HISS predicts that WMoGe4 in P4/mmm has a calculated band gap Eg of 0.00 eV. HSE06 predicts that hexagonal Co3N in P6322, No. 182 has a calculated band gap Eg of 0.00 eV. r²SCAN gives tetragonal ZnInGaS4 in I-4, No. 82 (cell parameters taken from ZnInGaSe4) a calculated band gap Eg of 1.73 eV. PBEsol gives wolframite-type GaTaO4 in P2/c (-1.2% biaxial strain in the (001) plane) a calculated band gap Eg of 3.52 eV. Experiment gives unstrained GaTaO4 (P2/c) a band gap of 4.61 eV (powder, diffuse reflectance). HSE06 predicts that triclinic GePb2Si2C4Sn in P1, No. 1 (uniaxially strained by -1% along [001]) has a calculated band gap Eg of 1.28 eV. HSE12s gives tetragonal ZrZnAg2 in I-4m2, No. 119 a calculated band gap Eg of 0.00 eV. HSE03 gives orthorhombic Zr3PdAu5Al3 in Imm2, No. 44 a calculated band gap Eg of 0.00 eV. PBEsol gives triclinic Sn3GeSi2 in P-1, No. 2 (remark: doubtful: it relaxed to a cell whose proportions differ from the given one's by over 8%) a calculated band gap Eg of 0.00 eV. HSE06 gives tetragonal Hf4RhGa in P4/mmm, No. 123 a calculated band gap Eg of 0.00 eV. HSE06 gives cubic TaAlPt4 in F-43m, No. 216 a calculated band gap Eg of 0.00 eV. HSE06 gives monoclinic KYSeS in C2/m, No. 12 a calculated band gap Eg of 3.03 eV. DD-r²SCANH predicts that Hf3N4 in R-3m has a calculated band gap Eg of 2.05 eV. Experimentally, Hf3N4 (I-43d) has a band gap of 1.8 eV (at an unstated temperature, by x-ray absorption and emission).